Calculated properties

Within GGA-PBEsol, MoNbGe₂Si₂ [F222] (uniaxial strain ∥ [100]: -2.25%) is found to have a computed bandgap energy of 0.00 eV. Within GGA-PBEsol, BaS₂ [C2/c] (+2% (001) biaxial strain) is found to have a volume of 28.8 Å^3/atom. In the lab, unstrained BaS2 (C2/c) shows a volume of 29.04 Å³/atom (diffraction). CrLaKO₄ [Cmme] was studied in PBE+U, where its lattice constant a equals 5.469 angstrom, its cell length b equals 5.497 angstrom and its c equals 13.19 angstrom. Ge₃Si₇ [Imm2] (under 6 GPa) was studied in GGA-PBEsol, where its lattice constant a equals 3.811 angstrom, its cell length b equals 3.814 angstrom, its c equals 26.89 angstrom, its ρ equals 3.521 g/cm^3, its ⟨dNN⟩ equals 2.322 angstrom and its shortest Si nearest-neighbour distance equals 2.311 angstrom.